Simulation summary

DFT (r2SCAN) predicts that Ge2LuScV2 (space group I4mm, #107) has an E_form of -0.68 eV/atom.
PBEsol+DMFT at 600 K with a fixed double counting, paramagnetic gives InNb6Se5Te3 (space group P-6, #174) a DMFT gap in the paramagnetic phase of 0.0 eV, a m*/m_band (DMFT) of 1.10, a Sommerfeld coefficient γ per formula unit from DMFT of 14.4 mJ/(mol K²), a maximum instantaneous local moment along a single axis (DMFT) of 1.69 Bohr magnetons and a maximum persistent local magnetic moment along one axis in the paramagnetic state (DMFT) of 0.10 Bohr magnetons.
DFT (r2SCAN) gives Cr2Li2Se5Sr (space group P3m1, #156) (remark: the magnetic order is undecided) a maximum on-site magnetic moment of 3.05 Bohr magnetons, a saturation magnetisation μ_0M_s of 0.32 T and an energy of the lowest non-ferromagnetic order relative to the ferromagnetic state of 0.0 meV per magnetic atom.
r²SCAN+U gives CdCuO2 (space group I4/mcm, #140) a V/N of 11.9 Å3/atom.
As measured, ZnSe0.8S0.2 (P63mc) has a band gap of 2.84 eV (nanostructure, UV-vis absorption edge). hybrid DFT (HSE06) gives ordered ZnSe0.8S0.2 (space group R3m, #160) a computed band gap of 2.50 eV.
DFT (r2SCAN) gives Ta7B2 (space group I-4m2) a net magnetization of 0.00 μ_B/atom.
r²SCAN+U fit to orders, Monte Carlo predicts that Ac2MnNiO6 (space group R-3, #148) has a Curie point from a fit to magnetic orderings of 331 K.
DFT (r2SCAN) predicts that the (110) BMn3Si surface (space group Pm-3m, #221) (remark: perhaps lowered by a distortion) has a surface energy of 1.26 J/m².
r²SCAN+U gives Mn4O10Si (space group P4_2/mnm, #136) a mass per unit volume of 5.05 g cm⁻³ and an energy relative to the most stable decomposition products of 33 meV/atom.
DFT (r2SCAN) gives C2N4NaTi (space group R-3m, #166) a shear modulus of 29 GPa and a Young's modulus of 78 GPa.
DFT (r2SCAN) gives the (01-18) Fe9Si surface (space group R-3m, #166) a WF of 3.76 eV.
r²SCAN, without spin-orbit coupling, averaged at 300 K, over all directions gives CaCl2 (space group Fm-3m) an avg. m_h* of 1.00 m_0.
As measured, BaBiO3 (C2/m) has a bulk modulus of 157 GPa (high-pressure X-ray diffraction). DFT (r2SCAN) gives monoclinic BaBiO3 (space group C2/m) a bulk modulus K of 119 GPa.
DFT (r2SCAN) predicts that LaMn4C4 (space group Cm) has an E_form of -0.05 eV/atom.
r²SCAN+rVV10 gives the (001) Bi2CdInNa surface (space group P2/m, #10) a WF of 2.76 eV.
hybrid DFT (HSE06) predicts that F6NO5PZr2 (space group I4_1md, #109) has a computed band gap of 2.85 eV.